{"compound": "(111)-oriented L12 ZrIr3 surface", "system": "11.5 Å thick layer", "method": "DFT-r2SCAN", "remark": "doubtful: it includes the strain energy of another functional's geometry", "surface energy γ [J m-2]": 2.58}
{"compound": "In3AlGa2N6", "space_group": "P31m", "system": "neutral Ga-on-In antisite, 36-atom cell", "method": "DFT (LDA)", "average nearest-neighbor outward relaxation at the defect site [angstrom]": -0.154, "max. displacement of host atoms [angstrom]": 0.172}
{"compound": "wurtzite indium nitride", "system": "silicon substituting for nitrogen, sublattice concentration 1/18", "method": "PBEsol+D3", "remark": "doubtful: it includes the strain energy of another functional's geometry", "ΔE_sub [eV]": 3.39}
{"compound": "InGaPSb", "space_group": "No. 26", "method": "DFT-r2SCAN", "cell length a [angstrom]": 4.253, "cell length b [angstrom]": 7.349, "cell parameter along the c axis [angstrom]": 6.935, "mass density [g/cm3]": 5.168, "mean nearest-neighbour (NN) spacing [angstrom]": 2.490, "average distance between Sb and its 4 nearest neighbours [angstrom]": 2.731}
{"compound": "Li4Cd2SiGeO8", "space_group": "No. 5", "method": "HSE06@PBE", "calculated bandgap energy [eV]": 4.16}
{"compound": "YTaC2", "space_group": "R-3m", "system": "(11-20) surface, 4.9 Å film", "method": "DFT-PBE", "WF [eV]": 3.50}
{"compound": "Si5C2Ge3", "space_group": "No. 8", "method": "DFT-r2SCAN", "density of states within about 0.4 eV of the Fermi energy [states/eV per atom]": 0.065}
{"compound": "InGaAsBi", "space_group": "R3m", "system": "(11-20) surface, 8.9 Å film", "method": "DFT-PBE", "mean nearest-neighbour (NN) spacing [angstrom]": 2.604, "film thickness t from the outermost nuclear positions [angstrom]": 7.530, "minimum distance between any two atoms [angstrom]": 2.470}
{"compound": "(11-20)-oriented CoNiGe2Si2 surface", "space_group": "No. 160", "system": "5.8 Å thick layer", "method": "DFT-PBEsol", "WF [eV]": 4.82}
{"compound": "WMo3SeTe7", "space_group": "No. 6", "method": "vdW-DF-cx", "density of states within about 0.4 eV of the Fermi energy [states/eV per atom]": 0.348}
{"compound": "Y2CuAu", "space_group": "Fm-3m", "method": "DFT (LDA)", "density of states within about 0.4 eV of the Fermi energy [states/eV per atom]": 0.713}
{"compound": "AlIn2Ga2P5", "space_group": "I-4m2", "system": "Ge substituting for P (next to 4 In), 1 in 25", "method": "DFT-r2SCAN", "remark": "doubtful: it includes the strain energy of another functional's geometry", "ΔE_sub [eV]": 1.87}
{"compound": "CsRbNi2Cl6", "space_group": "No. 187", "method": "PET-OMat-S (machine-learned potential)", "Hill-averaged shear modulus G_H [GPa]": 5.84, "Young's modulus E in the Hill approximation [GPa]": 15.64, "Γ-point frequency of the computational cell's topmost phonon branch [1/cm]": 264.7, "mixing enthalpy with respect to P63/mmc RbNiCl3 and P63/mmc CsNiCl3 [meV per atom]": 2.073, "isotropic Poisson ratio (VRH)": 0.340}
{"compound": "(010)-oriented GeSiP2 surface", "space_group": "No. 8", "system": "3.5 Å thick layer", "method": "PET-MAD-S 1.6 (machine-learned potential)", "surface energy γ [J m-2]": 0.48}
{"compound": "(11-20)-oriented AlVC2 surface", "space_group": "No. 160", "system": "9.8 Å thick layer", "method": "DFT-PBE", "calculated bandgap energy [eV]": 0.77}
{"compound": "ZrTiSe4", "space_group": "No. 10", "system": "ultrathin sheet, 2 ML", "method": "PBE+D3(BJ)", "remark": "doubtful", "density of states within about 0.2 eV of the Fermi energy [states/eV per atom]": 0.169}
{"compound": "Al2Cu", "space_group": "P2/m", "system": "(001) surface, 19.6 Å film", "method": "MACE-MPA-0 (machine-learned potential)", "surface energy γ [J m-2]": 0.87}
{"compound": "CrTaSe4", "space_group": "No. 31", "method": "DFT (LDA)", "remark": "doubtful: it includes the strain energy of another functional's geometry", "enthalpy of formation [eV per atom]": -0.58}
{"compound": "(110)-oriented zinc-blende gallium antimonide surface", "space_group": "No. 216", "system": "4.3 Å thick layer", "method": "DFT-PBE", "electron affinity (EA) [eV]": 3.59, "observed": "electron affinity = 4.06 eV (single crystal, (110) face, photoelectric threshold minus gap)"}
{"compound": "SnSi2O6", "space_group": "No. 15", "method": "DFT-PBE", "calculated widest DOS gap near the Fermi level E_F [eV]": 3.326, "calculated HOMO-LUMO gap [eV]": 3.326}
{"compound": "Ga3AlN3As", "space_group": "P3m1", "system": "C substituting for N (site 3 of 3), 1 in 12", "method": "DFT-PBE", "ΔE_sub [eV]": 0.95}
{"compound": "Pt3SSe5", "space_group": "No. 156", "method": "PBE+D3(BJ)", "cell length a [angstrom]": 3.741, "cell parameter along the c axis [angstrom]": 14.34}
{"compound": "Hf2GeSiO8", "space_group": "No. 82", "system": "antimony substituting for silicon, sublattice concentration 1/5", "method": "DFT-PBE", "cell length a [angstrom]": 4.880, "cell parameter along the c axis [angstrom]": 10.64, "average of the 4 shortest interatomic distances from the doping site [angstrom]": 1.998, "change in cell volume per atom [%]": 2.367}
{"compound": "(100)-oriented Ga3Al2P3As2 surface", "space_group": "No. 44", "system": "3.9 Å thick layer", "method": "DFT-PBEsol", "calculated smallest direct gap [eV]": 1.804}
{"compound": "(100)-oriented sodium bismuth sulfide surface", "space_group": "No. 43", "system": "10.2 Å thick layer", "method": "PBE+D3(BJ)", "calculated smallest direct gap [eV]": 1.074, "observed": "NaBiS2 (alloy, Fm-3m): band gap = 1.4 eV (nanostructure, optical absorption)"}
{"compound": "(11-20)-oriented rhombohedral aluminum carbide surface", "system": "8.3 Å thick layer", "method": "DFT-r2SCAN", "surface energy γ [J m-2]": 2.03}
{"compound": "Cs3RbBr2I2", "space_group": "No. 166", "system": "tellurium substituting for iodine, sublattice concentration 1/8", "method": "DFT-PBEsol", "calculated widest DOS gap near the Fermi level E_F [eV]": 2.844, "calculated HOMO-LUMO gap [eV]": 0.000}
{"compound": "SnPtS4", "space_group": "No. 74", "method": "PBE0@PBE", "calculated bandgap energy [eV]": 2.26}
{"compound": "WMoGe2Si2", "space_group": "No. 8", "method": "DFT-PBE", "lowest Γ-point phonon frequency excluding acoustic modes (imaginary reported as negative) [1/cm]": 129.3}
{"compound": "Y4InN5", "space_group": "Immm", "method": "PET-OMat-S (machine-learned potential)", "atomic volume [Å^3/atom]": 14.4}
{"compound": "covellite copper monosulfide", "space_group": "No. 194", "method": "DFT-r2SCAN", "density of states within about 0.4 eV of the Fermi energy [states/eV per atom]": 0.287}
{"compound": "(001)-oriented rock-salt tin arsenide surface", "space_group": "No. 225", "system": "17.1 Å thick layer", "method": "r2SCAN+D3(BJ)", "WF [eV]": 4.39}